DFT results

InPbTe2 in P4/mmm by revPBE+D3(BJ) => volume 31.3 Å³ per atom
In4Al2N3As3 in Pmm2, -2% biaxial strain in the (001) plane by DFT (PBEsol) => density of states within about 0.4 eV of the Fermi level 0.199 states/eV per atom, mean in-plane stress, positive in tension -1.779 GPa
fluorite-type CoSi2 in Fm-3m by MS2 => volume 12.7 Å³ per atom; vs lab value: volume = 12.87 Å³/atom (diffraction)
HfO8Ti2V in Pmmm by DFT (PBE) => formation energy -2.94 eV per atom
I3Li6N in I4/m by PBEsol+D3(BJ) => electron effective mass 0.38 electron masses
GeNa2O3 in Cmc21, biaxially strained by +0.75% in the (001) plane by DFT (PBE) => hole mass (harmonic mean over directions) 3.395 m_e, energy relative to the unstrained cell 0.435 meV/atom, mean in-plane stress, positive in tension 0.790 GPa
Ga4TeSe3 in P3m1, at 4 GPa by PET-OMat-S+D3(BJ) (machine-learned potential) => volume 23.4 Å³ per atom
CV in P63/mmc, initial structure: wurtzite by DFT (PBE) => volume 10.6 Å³ per atom; vs lab value: CV (Fm-3m): volume = 9.14 Å³/atom (diffraction)
ordered InAs0.5P0.5 in P-4m2, biaxially strained by -2.4% in the (001) plane by PET-OMAD-S (machine-learned potential) => energy relative to the unstrained cell 7.946 meV/atom, mean in-plane stress, positive in tension -1.994 GPa
InGaP2 in P3m1, +4.5% biaxial strain in the (0001) plane by WC => volume 24.3 Å³ per atom
BaInMn4O7 in Cmc21 by PBE+U => formation energy -2.10 eV per atom
ordered Sn0.25Si0.25Ge0.5O2 in P2/m, +3.38% shear, axes [001] and [010] by PBEsol+D3(BJ) (remark: doubtful: the differences between the cells may be largely numerical noise or rounding) => hole mass (harmonic mean over directions) 1.422 m_e
CHf5N5W in P3m1, pressurized to 8 GPa by DFT (PBE) => lattice constant a 3.188 Å, lattice constant c 15.41 Å, density 14.18 g/cm³, mean distance to the nearest neighbour 2.231 Å, mean distance from the W site to its 6 nearest neighbours 2.196 Å
NiPdSi2 in Pmn21 by MACE-MPA-0 (machine-learned potential) => bulk modulus 159 GPa
zinc-blende MgSe in F-43m by PBEsol+D3(BJ) => bulk modulus 51 GPa; vs lab value: MgSe (Fm-3m): bulk modulus = 62.8 GPa (powder, energy-dispersive X-ray diffraction under pressure)
MoRu in Amm2 by DFT (PBEsol) => formation energy 0.17 eV per atom
PbS4Zn3 in R3m, lattice fixed to that of PbCd3S4 by DFT (PBE) => hole mass (harmonic mean over directions) 0.616 m_e
ordered Cd0.5Zn0.5O in Cmmm by MACE-MPA-0 (machine-learned potential) => formation energy -1.32 eV per atom
ordered MoS1.25Se0.75 in Pm, ordering with Pm symmetry, 35% of pairs unlike by r²SCAN+rVV10 => theoretical band gap 0.81 eV
O9Pb3Ti2Zr in Cmm2, +2.25% shear, axes [010] and [100] by DFT (PBE) => theoretical smallest direct gap 2.900 eV
ReS2Se2W in P3m1 by PBE+D3(BJ) => density 8.997 g/cm³, mean distance to the nearest neighbour 2.441 Å, lattice constant a 3.185 Å, lattice constant c 12.44 Å, mean distance from the Re site to its 6 nearest neighbours 2.469 Å
Ag6GeCrS8 in Pm by PET-OMat-S (machine-learned potential) => lowest optical phonon at the zone centre (negative if imaginary) 26.11 cm⁻¹
GeSi5 in Imm2, +1% uniaxial strain along [001] by DFT (PBEsol) => longest distance from Ge to its first shell of neighbours 2.412 Å, mean transverse strain -0.278 %
O5SnW in Cm, pressurized to 10 GPa by r2SCAN meta-GGA => volume 11.9 Å³ per atom
ordered Al0.75In0.25Sb0.5As0.5 in Pmm2 by DFT (PBE) => hole mass (harmonic mean over directions) 0.137 m_e
PbS4Si in I-4, lattice fixed to that of GeSiS4 by HSE06 hybrid DFT => theoretical band gap 1.48 eV
AuCu3-type In3Y in Pm-3m by DFT-LDA => bulk modulus 69 GPa
O6SbSr2Ta in P4/mmm, pressurized to 8 GPa by WC (remark: doubtful) => density of states within about 0.2 eV of the Fermi level 0.182 states/eV per atom
ordered Hf0.5Ti0.5Se2 in Pm by DFT (PBE) => volume 22.3 Å³ per atom
FeNiPt2 in Cmmm, biaxially strained by +2% in the (001) plane by CHGNet 0.3.0 (machine-learned potential) => energy relative to the unstrained cell 3.067 meV/atom, mean in-plane stress, positive in tension 1.969 GPa
In2N3Y in P-3m1 by DFT-LDA (remark: without LO-TO splitting) => highest zone-center phonon 577 cm⁻¹
LaLuO3 in P3m1 by DFT (PBE) => density 8.168 g/cm³, lattice constant a 3.764 Å, lattice constant c 5.996 Å